Computed values

crystal, space group, case, expt., method, remark, average volume per atom [A^3/atom]
In₂AlMgSr₂, No. 8, -, -, HSE, -, 29.1
MgZn2O3, Cmc21, -, -, SevenNet-l3i5 (machine-learned potential), -, 12.4
α-V2O5, Pmmn, +3% biaxial strain in the (100) plane, unstrained V2O5 (Pmmn): volume 12.91 Å³/atom (diffraction), r²SCAN, -, 13.3
Fr₆Se₂IBr, No. 187, "biaxial ε_∥ = -1%, (0001) plane", -, GGA-PBEsol, -, 55.5
Pt₆Fe₂MnMg₃, No. 65, -, -, r²SCAN, not the ground state, 15.0
NbTiSe₄, No. 10, -, -, r2SCAN+rVV10, -, 22.1
Y₃MgO, No. 221, -, -, r²SCAN, -, 22.6
Mg₂SeS, No. 129, 2/2 SL, -, PET-OMat-S (machine-learned potential), -, 19.4
Al₇Cu, No. 47, -, -, r2SCAN+SOC, -, 15.3
SrO₃, No. 41, external pressure of 15 GPa, -, MACE-MPA-0+D3(BJ) (machine-learned potential), -, 12.3
Sr₂Ge₄Sb₃As, No. 8, -, -, AM05, -, 27.1
IrWNbO₉, No. 156, -, -, r²SCAN, -, 13.8